Simulation summary

DFT (r2SCAN) gives M'-YTaO₄ (#13) a cohesive energy of 7.47 eV per atom. vdW-DF-cx predicts that zincochromite (ZnCr₂O₄) has an isotropic shear modulus of 60.3 GPa, an isotropic Young's modulus of 164 GPa, an isotropic Poisson's ratio of 0.357, an elastic constant C11 of 258 GPa, an elastic constant C12 of 158 GPa and an elastic constant C13 of 158 GPa. DFT (r2SCAN) predicts that FeSiO₃ orthopyroxene has a cohesive energy of 5.87 eV per atom. r2SCAN+D4 predicts that cubic Hf₃N₄ has a lattice constant a of 6.692 Å. Measurements on it find a = 6.701 Å (diffraction). DFT (r2SCAN) predicts that GdAgGe (P-62m) has a longitudinal speed of sound of 4.22 km/s, a transverse speed of sound of 2.44 km/s and a Debye temperature of 291 K. DFT (PBE) gives L12 YPd3 (Pm-3m) a lattice constant a of 4.128 Å. Measurements on it find a = 4.076 Å (ordered Cu3Au type). revPBE+D3 predicts that scheelite-type ZrGeO₄ has a bulk modulus of 208 GPa. In the lab, it shows a bulk modulus of 238 GPa. B3LYP predicts that stannite-type Cu₂CoSnS₄ (remark: in its own antiferromagnetic order) has a net moment of 0.00 μB per atom. r2SCAN+D4 gives AlB2-type VB2 (P6/mmm) a volume of 7.7 Å³ per atom. Measurements on it find a volume of 7.93 Å³/atom (295 K, diffraction). DFT (LDA) predicts that alpha-TiAu has a volume of 16.0 Å³ per atom. In experiments on TiAu (Pm-3m), the volume is 17.23 Å³/atom (diffraction). AM05 predicts that tetragonal AgInS₂ has a theoretical band gap of 0.36 eV. When it is measured, the band gap is 1.9 eV (chalcopyrite, direct, at unspecified low temperature, electroreflectance). hybrid DFT (HSE06) gives Ca₄PrO(BO₃)₃ (#8) an energy of formation of -3.06 eV per atom. r2SCAN+D4 predicts that intermetallic Hf₅Sn₃ (#193) has an energy of formation of -0.45 eV per atom. r2SCANh predicts that B1 RbF (using the r²SCAN-relaxed structure) has a theoretical band gap of 7.33 eV. In experiments on it, the band gap is 10.3 eV (rock salt, mostly low-temperature values). PBE+D3 gives zircon-type ErVO₄ a volume of 13.1 Å³ per atom. In experiments on it, the volume is 13.17 Å³/atom (diffraction). PET-OMat, Reuss's bound at 300 K, on a structure that the potential relaxed and DFT didn't gives zinc-blende HgTe a bulk modulus of 30 GPa. Experimentally, it has a bulk modulus of 45.5 GPa. HSEsol gives K2EuSiSe5 (P21/c) an energy of formation of -1.24 eV per atom. HSE06+D3 gives AlB2-type ScB₂ an elastic constant C33 of 434 GPa, an elastic constant C44 of 218 GPa and an elastic constant C66 of 260 GPa. AM05 predicts that marcasite-type OsP₂ has a lattice constant a of 5.087 Å, a lattice constant b of 5.877 Å and a lattice constant c of 2.899 Å. In experiments on OsP2 (Pnnm), a = 5.084, b = 5.874, c = 2.904 Å (120 K, diffraction, on the paper's own axes). revPBE predicts that skutterudite RhAs₃ has an isotropic shear modulus of 71.0 GPa, an isotropic Young's modulus of 176 GPa, an isotropic Poisson's ratio of 0.236, an elastic constant C11 of 212 GPa, an elastic constant C12 of 60.1 GPa and an elastic constant C13 of 60.1 GPa. PBE0 gives cubic perovskite TlMnCl3 (Pm-3m) a bulk modulus of 36 GPa. r2SCAN0 gives EuPO4 (P21/c) an isotropic shear modulus of 66.6 GPa, an isotropic Young's modulus of 171 GPa, an isotropic Poisson's ratio of 0.287, an elastic constant C11 of 272 GPa, an elastic constant C12 of 75.9 GPa and an elastic constant C13 of 85.6 GPa. As measured, EuPO4 (P21/c) has a shear modulus of 63 GPa (monazite) and a Young's modulus of 162 GPa (monazite). PBEsol, Reuss's bound at 300 K, on the crystal relaxed again in that predicts that hexagonal TaB₂ has a bulk modulus of 306 GPa. When it is measured, the bulk modulus is 336.3 GPa (AlB2-type hexagonal, powder, equation of state from high-pressure X-ray diffraction). r2SCAN0 gives Cs3Sb2I9 (P-3m1) a theoretical band gap of 2.68 eV. When Cs3Sb2I9 (P-3m1) is measured, the band gap is 2.05 eV (layered perovskite). DFT (r2SCAN) gives W₁₀O₂₉ (tungsten oxide) (#10) a spin moment of W of 0.00 μB. rev-vdW-DF2 predicts that intermetallic Sc₅Pb₃ (#193) has a lattice constant a of 8.494 Å and a lattice constant c of 6.135 Å. Experimentally, it has a = 8.467, c = 6.158 Å (diffraction). optB86b-vdW gives Mn3Al2Si3O12 (Ia-3d) an isotropic shear modulus of 84.6 GPa, an isotropic Young's modulus of 217 GPa, an isotropic Poisson's ratio of 0.284, an elastic constant C11 of 286 GPa, an elastic constant C12 of 108 GPa and an elastic constant C13 of 108 GPa. Experiment gives it a shear modulus of 96.3 GPa (Brillouin scattering), a Poisson's ratio of 0.274 (garnet, 298 K, Hill average from single-crystal constants, resonance), a C11 of 310 GPa (295 K, Brillouin scattering) and a C12 of 113.5 GPa (spessartite, garnet, single crystal, 298 K, 95 mol% spessartite). rev-vdW-DF2 predicts that intermetallic Au₂HfAl (#225) has an energy of formation of -0.53 eV per atom. DFT (r2SCAN) gives BiCuOSe (#129) a cohesive energy of 3.60 eV per atom. DFT (r2SCAN) gives L21 Ni₂HfAl a lattice constant a of 6.034 Å. As measured, Ni2HfAl (Fm-3m) has a = 6.081 Å (Cu2MnAl type). RPBE gives rock-salt PbS an isotropic shear modulus of 28.2 GPa, an isotropic Young's modulus of 70.5 GPa, an isotropic Poisson's ratio of 0.251, an elastic constant C11 of 109 GPa, an elastic constant C12 of 16.6 GPa and an elastic constant C13 of 16.6 GPa. Measurements on it find a shear modulus of 31.9 GPa (295 K, Voigt-Reuss-Hill average of measured elastic constants), a Young's modulus of 70.2 GPa (300 K, from measured sound speeds, ultrasonic pulse-echo), a Poisson's ratio of 0.28 (galena, isotropic mean value for mineral), a C11 of 124 GPa (300 K) and a C12 of 29.8 GPa (cubic). revTPSS predicts that rock-salt YN (#225) has a volume of 14.7 Å³ per atom. In experiments on it, the volume is 14.50 Å³/atom (diffraction).